{"compound": "LiLu4AlS8", "space_group": "F-43m, No. 216", "method": "DFT-HSE06", "computed smallest direct gap [eV]": 2.160}
{"compound": "NiMnSb", "space_group": "I-4m2, No. 119", "method": "WC", "remark": "not the ground state; doubtful: it includes the strain energy of another functional's geometry", "formation energy [eV/atom]": -0.04}
{"compound": "CsBiZr2O6", "space_group": "P4/mmm", "method": "HSE06@PBE", "computed band gap [eV]": 3.38}
{"compound": "ordered Sr0.5Ca0.5Hf0.5Ti0.5O3", "space_group": "F-43m, No. 216", "system": "constrained to the SrCaHfFeO6 lattice", "method": "DFT-PBE", "computed band gap [eV]": 2.66}
{"compound": "MgZn3Se4", "space_group": "P3m1", "system": "+1.5% biaxial strain in the (0001) plane", "method": "PBEsol+D3(BJ)", "volume [Å³/atom]": 23.6}
{"compound": "ScInGa2O6", "space_group": "R3, No. 146", "system": "-3.6% uniaxial deformation along [1-100]", "method": "DFT-PBEsol", "volume [Å³/atom]": 10.8}
{"compound": "Ti2ZrS6", "space_group": "P-3m1, No. 164", "method": "MACE-MPA-0+D3(BJ) (machine-learned potential)", "shear modulus (Hill average) [GPa]": 25.29, "Young's modulus (Hill average) [GPa]": 63.49, "elastic constant C11 [GPa]": 154.4, "elastic constant C12 [GPa]": 33.38, "elastic constant C13 [GPa]": 13.99, "elastic constant C33 [GPa]": 40.70}
{"compound": "Hf2ZrS5Se", "system": "sheet", "method": "WC", "hole mass (harmonic mean over directions) [m_e]": 0.212}
{"compound": "L12-ordered Cu3Ag", "system": "+1% equibiaxial strain in (001)", "method": "rVV10", "density of states within about 0.2 eV of the Fermi level [states/eV per atom]": 0.281}
{"compound": "ordered Cd0.25Hg0.25Zn0.5Te", "space_group": "I-4, No. 82", "system": "+2.25% strain along the [110] axis, no transverse cell relaxation", "method": "DFT-PBEsol", "energy relative to the unstrained cell [meV/atom]": 3.345, "uniaxial stress, positive in tension [GPa]": 1.624}
{"compound": "PbSn", "space_group": "F222, No. 22", "system": "-0.5% equibiaxial strain in (100)", "method": "DFT (LDA)", "density of states within about 0.2 eV of the Fermi level [states/eV per atom]": 0.526}
{"compound": "Pt5AgCu3Al3", "space_group": "P2/m, No. 10", "method": "EAM (force field)", "remark": "doubtful: it relaxed to a cell whose proportions differ from the given one's by over 8%", "volume [Å³/atom]": 14.2}
{"compound": "cubic dirubidium hexafluoromanganate", "system": "-0.8% equibiaxial strain in (111)", "method": "DFT-PBEsol", "lattice constant a [Å]": 8.437, "density [g/cm³]": 3.760, "mean distance to the nearest neighbour [Å]": 2.079, "shortest distance from Mn to its first shell of neighbours [Å]": 1.821, "longest distance from Mn to its first shell of neighbours [Å]": 1.821, "strain normal to the (111) plane [%]": 0.643, "measured": "unstrained Rb2MnF6 (Fm-3m): a = 8.43 Å (diffraction); unstrained Rb2MnF6 (cubic, K2PtCl6 type, Fm-3m): density 3.73 g/cm³ (X-ray density)"}
{"compound": "AlVO4 (aluminium orthovanadate)", "space_group": "P-421m, No. 113", "system": "under 16 GPa", "method": "PBE0", "computed smallest direct gap [eV]": 3.007}
{"compound": "YAgZnP2", "space_group": "P3m1", "method": "DFT-PBEsol", "lowest optical phonon at the zone centre (negative if imaginary) [cm⁻¹]": 81.05}
{"compound": "wurtzite GaP", "space_group": "P63mc", "method": "GW (G0W0 from PBE)", "computed band gap [eV]": 2.02, "measured": "GaP (P63mc): band gap 2.19 eV (nanostructure, film, 10 K, photoluminescence excitation)"}